Simulation summary

## Sc2ZrAl6(10-10) (P6/mmm, no. 191), 6.6 Å thick film
HSE06 results
work function: 4.3 eV

## Mo3Al8 (C2/m), Pb substituting for Al (site 4 of 4), 1 in 24
LDA results
density of states within about 0.4 eV of the Fermi level: 0.224 states/eV per atom

## Zn3Ta2O8 (C2/c), Cu substituting for Zn (site 2 of 2), 1 in 6
r2SCAN results
substitution energy: 2.4 eV

## VRuCoGa (P4mm, no. 99)
PBEsol results
net magnetic moment: 0.2 μB per atom
lab value: VRuCoGa (alloy, Pm-3m): saturation moment per atom 0.21 μB (5 K, VSM magnetisation isotherm up to 40 kOe)

## Ag8Sn(001) (I4/mmm, no. 139), 6.1 Å thick film
HSE06 results
work function: 4.1 eV

## VPd3Au12 (P4/mmm, no. 123), neutral vanadium-on-Au antisite defect (site 2 of 5), pure-element reservoirs, 32-atom supercell
r2SCAN results
formation energy: -0.5 eV

## HfZrMnFe (F-43m, no. 216), neutral Zr-on-Fe antisite defect, 32-atom supercell
PBEsol results
mean outward shift of the defect site's first shell of neighbours: 0.114 Å
largest shift of a host atom: 0.119 Å

## B2 ruthenium aluminide (Pm-3m, no. 221), W at the Al position, on 1 of 16 sublattice sites
r2SCAN results
lattice constant a: 2.990 Å
mean distance from the doped site to its 8 nearest neighbours: 2.591 Å
change in volume per atom: 0.795 %